Calculated properties

LaInBiAs [P2<sub>1</sub>/m, monoclinic] by r2SCAN+rVV10 => G 32 GPa, E-modulus 81 GPa
CoOs2As6 [P-1] by DFT-HSE06 => calculated smallest direct band-gap energy E<sub>g</sub>,dir 1.30 eV
Sn2PSe [R-3m], (10-14) surface by DFT-r2SCAN => surface energy γ 0.33 J/m^2
ZnTi<sub>3</sub>N<sub>2</sub> [P6<sub>3</sub>/mmc, hexagonal] by DFT-r2SCAN => calculated energy gap 0.00 eV
Cd<sub>2</sub>AsP [P2<sub>1</sub>2<sub>1</sub>2<sub>1</sub>, orthorhombic] by DFT-r2SCAN => G 29 GPa, E-modulus 76 GPa
Mg<sub>2</sub>Zn<sub>5</sub>Al<sub>2</sub>O<sub>14</sub>H<sub>14</sub>Br<sub>4</sub>Cl<sub>2</sub>F<sub>4</sub> [P-1, triclinic], gap: HSE06, wavelength: 589, thickness: 500 by r2SCAN with spin-orbit coupling, by independent particles and with the shift to HSE06's gap, at long wavelengths => zero-frequency IPA refractive index n(0) including spin–orbit interaction 1.81, long-wavelength birefringence in the independent-particle approximation with spin-orbit coupling 0.622
HgZnTe<sub>2</sub> [Ibam, orthorhombic] by r2SCAN+rVV10 => net spin moment 0.00 Bohr magnetons per atom
magnesium metagermanate ilmenite by DFT-HSE06 => mean atomic volume 9.7 Å³/atom [experiment: volume 9.67 Å³/atom (diffraction)]
NbMoO<sub>4</sub> [P-42<sub>1</sub>m, tetragonal] by DFT-HSE06 => net spin moment 0.00 Bohr magnetons per atom
LiHf<sub>2</sub>N<sub>3</sub> [Immm, orthorhombic] by DFT-r2SCAN => direction-averaged CLTE at 300 K (full QHA with r2SCAN) 9.6 10⁻⁶/K, r²SCAN fraction of the positive part of CTE(300 K) compensated by modes with γ<sub>i</sub> < 0 0.00 %
Ra3Ba4AcCoHf7O24 [P3] by DFT-r2SCAN => K<sub>0</sub> 150 GPa
Cs<sub>2</sub>CuNbTe<sub>4</sub> [Fddd, orthorhombic] by DFT-r2SCAN => mean atomic volume 40.6 Å³/atom